Simulation summary

Compound & Symmetry & System & Method & Remark & Result & expt. \\
\hline
NiCo & Pm-3m & - & r2SCAN meta-GGA & - & calculated band gap 0.00 eV & - \\
La2MnAlO6 & P4/mmm & - & HSEsol & doubtful & magnetic moment per atom 0.40 μB/atom & - \\
TiHf4GeSi2O16 & P-4m2 & - & DFT (PBE) & doubtful: it includes the strain energy of another functional's geometry & formation energy from the elements -2.97 eV atom⁻¹ & - \\
hcp Al & - & -2.4% biaxial strain in (0001), no Poisson relaxation & DFT (PBE) & - & mean density of states in a window of roughly ±0.2 eV centred on E_F 0.411 states/eV per atom; average in-plane stress (σ_xx + σ_yy)/2 (tensile > 0) -5.186 GPa & - \\
AlZn2Fe20C6 & Fm-3m & - & DFT (PBE) & - & a 10.51 Å & - \\
Ni3Co3Fe2 & P4mm & - & DFT (PBE) & - & mean density of states in a window of roughly ±0.2 eV centred on E_F 0.788 states/eV per atom; spin polarization around the Fermi energy -51.62 %; maximum site-projected spin moment 2.685 Bohr magnetons & - \\
Pb2MgTeO6 & Fm-3m & -0.75% (001) biaxial strain & r2SCAN meta-GGA & - & conduction-band effective mass 0.49 m₀ & - \\
ordered W0.5Mo0.5S2 & - & isolated sheet & DFT (PBEsol) & doubtful: the gap is so narrow that the bands may be crossed or inverted & calculated band gap 0.04 eV & - \\
MoS2 & - & isolated sheet & DFT (PBE) & - & CBM depth below vacuum 4.32 eV & - \\
In2AlGaO6 & Cm & - & PBE+D3 & - & calculated smallest direct gap 1.948 eV & - \\
AuPt & P-6m2 & - & r2SCAN meta-GGA & - & incompressibility 207 GPa & - \\
VTaSe5 & Pm & at p = 1 GPa & PET-OMAD-S+D3(BJ) (machine-learned potential) & - & volume per atom 23.5 Å^3/atom & - \\
Cd3Ni & Pm-3m & - & DFT (PBEsol) & - & incompressibility 99 GPa & - \\
SrF2 & Pnma & - & DFT (PBE) & - & formation energy from the elements -3.89 eV atom⁻¹ & SrF2 (Fm-3m): formation enthalpy = -1216.3 kJ/mol, or -4.202 eV/atom (298 K) \\
MoW3S2Te6 & Pm & ε_[100] = -1.2%, uniaxial & r²SCAN+D3(BJ) & - & volume per atom 24.2 Å^3/atom & - \\
SnS2 & - & sheet, +2% uniaxial strain along a shortest lattice vector & r²SCAN+D3(BJ) & - & VBM depth below vacuum 7.13 eV & - \\
PdCo & R-3m & - & DFT (PBE) & - & mean density of states in a window of roughly ±0.2 eV centred on E_F 1.163 states/eV per atom; mean magnitude of the group velocity on the Fermi surface 3.379 10⁵ m/s; spin polarization around the Fermi energy -75.36 %; maximum site-projected spin moment 1.958 Bohr magnetons & PdCo (alloy, Fm-3m): ordered moment = 2 μB (for Co, neutron diffuse scattering) \\
GaAlN2 & P3m1 & -1% uniaxial strain along [11-20] & DFT-LDA & - & volume per atom 10.8 Å^3/atom & - \\
MoReO5 & Cc & - & SevenNet-0 (machine-learned potential) & - & volume per atom 12.1 Å^3/atom & - \\
VNb3N4 & Pm-3m & - & WC & - & magnetic moment per atom 0.12 μB/atom & - \\
V4Mn3PbO12 & Im-3 & - & MACE-MPA-0 (machine-learned potential) & without LO-TO splitting & maximum zone-center phonon frequency (no LO-TO splitting) 444 cm-1 & - \\
Co11Lu3B4 & P6/mmm & - & DFT (PBE) & - & maximum site-projected spin moment 1.580 Bohr magnetons & - \\
rutile-type ZrO2 & P42/mnm & - & r²SCAN+rVV10 & - & energy relative to the fluorite phase 28.34 meV/atom & - \\
KH2N & I-4 & at p = 2 GPa & HSE06@PBE & - & calculated band gap 3.24 eV & - \\
ordered Ge2.5Si0.5N4 & I-4 & - & DFT (PBE) & doubtful: it includes the strain energy of another functional's geometry & formation energy from the elements -0.14 eV atom⁻¹ & - \\
FeKSe2 & C2/c & +1.5% (001) biaxial strain & DFT (PBE) & not the ground state & mean density of states in a window of roughly ±0.2 eV centred on E_F 0.442 states/eV per atom; spin polarization around the Fermi energy 56.82 %; maximum site-projected spin moment 2.470 Bohr magnetons; energy relative to the unstrained structure 0.998 meV/atom; average in-plane stress (σ_xx + σ_yy)/2 (tensile > 0) 0.435 GPa & unstrained FeKSe2 (C2/c): ordered moment = 3 μB (for Fe, moment perpendicular to chain) \\
Pb4SSeTe2 & P2/m & - & MACE-MPA-0 (machine-learned potential) & - & volume per atom 32.0 Å^3/atom & - \\
SnGe4SiN8 & Pm & uniaxial [100] strain of -2.4%, laterally clamped & DFT (PBEsol) & - & mean nearest-neighbor separation 1.814 Å; smallest first-neighbour distance of germanium 1.800 Å; distance from germanium to the furthest atom in its first coordination sphere 1.887 Å & - \\
W2NbTaC2N2 & Pmm2 & +4.5% biaxial strain in (001), no Poisson relaxation & MACE-MPA-0 (machine-learned potential) & - & energy relative to the unstrained structure 106.2 meV/atom; average in-plane stress (σ_xx + σ_yy)/2 (tensile > 0) 31.46 GPa & - \\
Cd2CaP2 & P-3m1 & +1% (0001) biaxial strain & DFT (PBEsol) & - & conduction-band effective mass 0.13 m₀ & - \\
HfSi4C5 & I-4m2 & - & TASK & - & calculated smallest direct gap 1.152 eV & - \\
1T-FeI2 & - & ε_[11-20] = +1%, uniaxial & rev-vdW-DF2 & - & volume per atom 30.1 Å^3/atom & - \\